Simulation summary

We ran GGA-PBEsol on WSe2 (space group P42/mnm) (remark: without LO-TO splitting) and found that its highest zone-center phonon frequency is 294 cm-1. As measured, WSe2 (P63/mmc) has a highest zone-centre phonon of 310 cm⁻¹ (resonant Raman scattering).

We ran GGA-PBEsol on rhombohedral TlErSe$_{2}$ (space group R$\bar{3}$m) (remark: without LO-TO splitting) and found that its highest zone-center phonon frequency is 150 cm-1.

We ran GFN1-xTB (tight binding) on rhombohedral Al$_{7}$P$_{4}$As$_{3}$ (space group R3m) (remark: without LO-TO splitting) and found that its highest zone-center phonon frequency is 432 cm-1.

We ran r2SCAN+D3(BJ)-ATM on hexagonal MoWTe$_{4}$ (space group P$\bar{6}$m2) (remark: without LO-TO splitting) and found that its highest zone-center phonon frequency is 292 cm-1.

When tetragonal MoNbC (space group P4/nmm) is calculated with MACE-MPA-0 (machine-learned potential) (remark: without LO-TO splitting), the highest zone-center phonon frequency is 607 cm-1.

When trigonal GaBi$_{5}$Se$_{4}$Te$_{5}$ (space group P3m1) is calculated with SevenNet-0+D3(BJ) (machine-learned potential) (remark: without LO-TO splitting), the highest zone-center phonon frequency is 167 cm-1.

We ran rVV10 on trigonal GaIn$_{3}$Se$_{3}$S (space group P3m1) (remark: without LO-TO splitting) and found that its highest zone-center phonon frequency is 257 cm-1.

When a sheet of VTe2 is calculated with MACE-MPA-0 (machine-learned potential) (remark: without LO-TO splitting), the highest zone-center phonon frequency is 256 cm-1.

We ran PET-MAD-S 1.6 (machine-learned potential) on Na6NP (space group P-6m2) (remark: without LO-TO splitting) and found that its highest zone-center phonon frequency is 303 cm-1.

When Sn5S3Se7 (space group Cm) is calculated with PET-OMAD-S+D3(BJ) (machine-learned potential) (remark: without LO-TO splitting), the highest zone-center phonon frequency is 290 cm-1.

When orthorhombic Ti$_{2}$HfPb$_{3}$S$_{9}$ (space group Cmmm) is calculated with SevenNet-l3i5 (machine-learned potential) (remark: without LO-TO splitting), the highest zone-center phonon frequency is 459 cm-1.

We ran r2SCAN+rVV10 on tetragonal Li$_{5}$Cl$_{4}$Br (space group I4/mmm) (at a pressure of 4 GPa) (remark: without LO-TO splitting) and found that its highest zone-center phonon frequency is 409 cm-1. When LiBr0.2Cl0.8 (alloy, Fm-3m) is measured, the highest zone-centre phonon is 189 cm⁻¹ (film, 295 K, far-infrared transmission minimum).

When cubic cesium fluorosilicate (space group Fm$\bar{3}$m) (at a pressure of 10 GPa) is calculated with GGA-PBEsol (remark: without LO-TO splitting), the highest zone-center phonon frequency is 737 cm-1. In the lab, Cs2SiF6 (Fm-3m) at ambient pressure shows a highest zone-centre phonon of 723 cm⁻¹ (powder, infrared absorption in Nujol mull).

When rock-salt scandium monosulfide is calculated with GGA-PBEsol (remark: without LO-TO splitting), the highest zone-center phonon frequency is 329 cm-1.

When 3C-silicon carbide (space group F$\bar{4}$3m) (-1.5% axial strain in the [001] direction) is calculated with PBE+D3(BJ) (remark: without LO-TO splitting), the highest zone-center phonon frequency is 803 cm-1. In the lab, unstrained SiC (3C (zinc blende), F-43m) shows a highest zone-centre phonon of 797.5 cm⁻¹ (292 K, FTIR reflectance).

When hcp scandium (space group P6$_{3}$/mmc) is calculated with GGA-PBE (remark: without LO-TO splitting), the highest zone-center phonon frequency is 227 cm-1. As measured, it has a highest zone-centre phonon of 230.5 cm⁻¹ (inelastic neutron scattering).

When orthorhombic TaPb$_{2}$ScO$_{6}$ (space group Pmm2) is calculated with GGA-PBE (remark: without LO-TO splitting), the highest zone-center phonon frequency is 721 cm-1. Experimentally, TaPb2ScO6 (Fm-3m) has a highest zone-centre phonon of 823 cm⁻¹ (single crystal, Raman scattering).

We ran PET-OMat-S (machine-learned potential) on orthorhombic LiK$_{2}$Te$_{3}$ (space group Cmcm) (remark: without LO-TO splitting) and found that its highest zone-center phonon frequency is 194 cm-1.

We ran MACE-MPA-0 (machine-learned potential) on orthorhombic PdCo$_{2}$Si$_{6}$ (space group Immm) (remark: without LO-TO splitting) and found that its highest zone-center phonon frequency is 361 cm-1.

We ran GGA-PBEsol on ZrSi5N8 (space group R-3m) (remark: without LO-TO splitting) and found that its highest zone-center phonon frequency is 926 cm-1.

We ran DFT-LDA on tetragonal Zn$_{6}$WTi (space group P4/mmm) (remark: without LO-TO splitting) and found that its highest zone-center phonon frequency is 292 cm-1.

When GeSi3 (space group Imm2) is calculated with r2SCAN meta-GGA (remark: without LO-TO splitting), the highest zone-center phonon frequency is 499 cm-1. Measurements on Si0.75Ge0.25 (diamond-type random alloy, Fd-3m) find a highest zone-centre phonon of 502 cm⁻¹ (film, 300 K, Raman scattering).

When hexagonal BiPd (space group P6$_{3}$/mmc) is calculated with GGA-PBEsol (remark: without LO-TO splitting), the highest zone-center phonon frequency is 189 cm-1.

When rhombohedral AlGa$_{2}$ScO$_{6}$ (space group R3) ((0001) in-plane biaxial strain of -0.75%) is calculated with GGA-PBEsol (remark: without LO-TO splitting), the highest zone-center phonon frequency is 683 cm-1.